Q: What does PET-OMat-S (machine-learned potential) give for monoclinic ordered Ga$_{1.5}$Al$_{0.5}$Se$_{0.5}$TeS$_{1.5}$ in #8?
A: The bulk modulus B is 24 GPa.

Q: What does PET-MAD-S 1.6 (machine-learned potential) give for B5P3Sb2 in R3m?
A: The G$_{VRH}$ is 114.7 GPa, the E$_{Hill}$ is 270.6 GPa, the elastic constant C$_{11}$ is 301.9 GPa, the elastic constant C$_{12}$ is 65.53 GPa, the elastic constant C$_{13}$ is 45.49 GPa and the elastic constant C$_{33}$ is 351.1 GPa.

Q: What does DFT (PBEsol) give for hexagonal Hf$_4$SiC$_2$S in #187?
A: The ΔH$_f$ is -1.14 eV atom⁻¹.

Q: What does LC-ωPBE give for sodalite-type Sr$_4$Al$_6$O$_{12}$Te (remark: without LO-TO splitting)?
A: The highest Γ-point phonon frequency is 954 cm-1.

Task: estimate the r2SCAN+D3(BJ)-ATM result for tetragonal YTiMoIr$_2$ in #119.
Answer: ΔH$_f$ -0.65 eV atom⁻¹

Q: What does r2SCAN meta-GGA give for rhombohedral GaAl$_2$B$_2$N$_5$ in #160 (-0.75% biaxial strain in the (0001) plane) (remark: without LO-TO splitting)?
A: The highest Γ-point phonon frequency is 1203 cm-1.

Task: estimate the HSE06 hybrid DFT result for monoclinic LiAgIn$_2$Se$_2$S$_2$ in #5.
Answer: highest Γ-point phonon frequency of the simulation cell 333.2 cm-1 and ΔH$_{mix}$ relative to LiAgIn$_2$S$_4$ (I$\bar{4}$) and LiAgIn$_2$Se$_4$ (I$\bar{4}$) 3.548 meV atom⁻¹

Q: What does PBEsol+DMFT give for tetragonal La$_2$TiNbGe$_2$ in #115 (-1% biaxial strain in the (001) plane)?
A: The largest screened d-shell local moment in the paramagnetic phase is 0.200 μB, the maximum equal-time d-shell moment is 1.757 μB and the mass enhancement factor is 1.069.

Q: What does PET-MAD-S 1.6+D3(BJ) (machine-learned potential) give for LuOBr in P4/nmm?
A: The volume per atom is 19.1 Å3/atom.
Experimentally, it has a volume of 19.73 Å³/atom (293 K, diffraction).

Task: estimate the DFT (PBEsol) result for trigonal AcHgO$_6$I in #149 (+2% biaxial strain in the (10-10) plane).
Answer: E$_{strained}$ − E$_{unstrained}$ 4.275 meV atom⁻¹ and average in-plane stress (tensile positive) 2.199 GPa

Q: What does DFT (PBEsol) give for orthorhombic V$_3$Pb in #63 (on the lattice of Ti3Pb)?
A: The avg. NN distance at the V site (12 neighbors) is 2.918 Å.

Task: estimate the optB88-vdW result for In5Al3As8 in R3m (remark: doubtful: it includes the strain energy of another functional's geometry).
Answer: ΔH$_f$ -0.33 eV atom⁻¹

Task: estimate the DD-r2SCANH result for Cs2SrH4 in I4/mmm.
Answer: computed minimum direct band gap 5.415 eV

Q: What does r2SCAN meta-GGA give for Zr2Ag2GaAl in P-6m2?
A: The ΔH$_f$ is -0.31 eV atom⁻¹.

Task: estimate the DFT (PBEsol) result for hexagonal LuCuO$_2$ in #194 (remark: doubtful).
Answer: κ$_L$ along the c axis at 300 K 14.81 W m⁻¹ K⁻¹

Task: estimate the DFT (PBEsol) result for Sr2Li2CoO2S2 in I4/mmm (+1.5% uniaxial strain along [001], other dimensions held).
Answer: density of states within about 0.2 eV of the Fermi energy 0.285 states/eV per atom, spin polarization near E$_F$ -69.27 %, highest spin moment of any atom 1.629 μB, E$_{strained}$ − E$_{unstrained}$ 1.028 meV atom⁻¹ and σ$_{uniaxial}$ (tensile > 0) 1.473 GPa